r²SCAN+D3(BJ) gives HfSn3S6Se2 (No. 156) (+3% equibiaxial strain in (10-10)) a volume per atom of 24.9 A^3/atom.
Measurements on Rh (Fm-3m) find a volume of 13.75 Å³/atom (diffraction). GGA-PBEsol predicts that Rh (Fm-3m) has a volume per atom of 13.5 A^3/atom.
r²SCAN gives ordered In0.5Ga0.5As0.25Sb0.75 (No. 166) (-0.75% uniaxial deformation along [0001]) a mean transverse strain ε_trans of 0.287 %.
GGA-PBEsol predicts that LuNiGa5 (No. 123) has an electronic density of states near the Fermi level (within about 0.2 eV) of 0.367 states/eV per atom, a Hill-averaged shear modulus G_H of 50.25 GPa, a Young's modulus E in the Hill approximation of 128.0 GPa, an elastic stiffness coefficient c11 of 182.3 GPa, an elastic stiffness coefficient c12 of 35.47 GPa and an elastic stiffness coefficient c13 of 59.77 GPa.
r²SCAN gives CaNiSi2 (No. 65) a bulk elastic modulus of 102 GPa.
HSEsol+SOC gives Y3Sc2SiTe5 (C2/m) (-1.6% biaxial strain in the (010) plane) a theoretical electronic band gap of 0.00 eV.
SevenNet-l3i5 (machine-learned potential) gives Mg2MoN3 (No. 15) a ΔE_f of -0.75 eV/atom.
PET-OMat-S (machine-learned potential) predicts that CuCoSnS4 (No. 74) has a bulk elastic modulus of 86 GPa.